Simulation summary

At the r²SCAN level, Cu2ZnGeTe2S2 (C2) (remark: signs depend on the cell's orientation) shows a d14 of -1.9 pC/N, a d16 of 1.5 pC/N, a d21 of 0.2 pC/N, a d22 of 0.1 pC/N, a d23 of 0.1 pC/N and a d25 of -3.6 pC/N. Experiment gives CaSn(BO3)2 (R-3) a volume of 10.96 Å³/atom (diffraction). According to r²SCAN, CaSn(BO3)2 (R-3) has a volume of 11.0 A^3/atom. According to r²SCAN, olivine-type NaSmGeO4 (calculated at 300 K) has a lattice contribution to the thermal conductivity parallel to a of 2.9 W m⁻¹ K⁻¹, a lattice contribution to the b-axis thermal conductivity of 4.3 W m⁻¹ K⁻¹ and a κL,c of 3.3 W m⁻¹ K⁻¹. According to r²SCAN, BST50 (I4mm) has a bulk modulus B of 134 GPa.